{"compound": "ZnLaScCd", "space_group": "F-43m", "method": "HSE06", "remark": "without LO-TO splitting", "highest zone-center phonon [cm⁻¹]": 153}
{"compound": "Ga2CS", "space_group": "I-42d", "system": "-3.6% biaxial strain in the (100) plane", "method": "r2SCAN", "remark": "without LO-TO splitting", "highest zone-center phonon [cm⁻¹]": 731}
{"compound": "TiCo₂Al₂", "space_group": "I4/mmm", "method": "MACE-MPA-0 (machine-learned potential)", "remark": "doubtful: it relaxed to a cell whose proportions differ from the given one's by over 8%; without LO-TO splitting", "highest zone-center phonon [cm⁻¹]": 316}
{"compound": "NiPSe", "space_group": "Pmn21", "method": "r2SCAN", "remark": "without LO-TO splitting", "highest zone-center phonon [cm⁻¹]": 364}
{"compound": "MgS", "space_group": "R3m", "experiment": "MgS (Fm-3m): highest zone-centre phonon = 240 cm⁻¹ (infrared spectroscopy)", "method": "r2SCAN", "remark": "without LO-TO splitting", "highest zone-center phonon [cm⁻¹]": 400}
{"compound": "MnMoF₆", "space_group": "R-3", "method": "PET-OMat-S (machine-learned potential)", "remark": "without LO-TO splitting", "highest zone-center phonon [cm⁻¹]": 615}
{"compound": "RbBaHgSb", "space_group": "F-43m", "method": "PBEsol", "remark": "without LO-TO splitting", "highest zone-center phonon [cm⁻¹]": 98}
{"compound": "Au₂NiIn", "space_group": "I-4m2", "method": "PBEsol", "remark": "without LO-TO splitting", "highest zone-center phonon [cm⁻¹]": 168}